Experimentally, PdSeS (alloy, Pbca) has a band gap of 0.65 eV.
Task: estimate the DFT-HSE06 result for PdSeS (P212121).
Answer: theoretical energy band gap 0.63 eV

Q: What does DFT-PBE give for B4 O7 Sr1 (P1, triclinic)?
A: The theoretical E_g^dir is 5.06 eV.

Q: What does DFT-r2SCAN give for Ca1 F4 Mg1 (I41/a, tetragonal)?
A: The net magnetization is 0.00 μB/atom.

In the lab, Cs2O (R-3m) shows a density of 4.65 g/cm³ (hexagonal, 298 K) and a cohesive energy of 2.47 eV per atom (atomization enthalpy at 298 K, from measured heats, thermochemical cycle).
Q: What does r²SCAN+rVV10 give for anti-CdCl2-type Cs2O?
A: The density ρ is 4.89 g/cm^3 and the energy of cohesion is 2.66 eV/atom.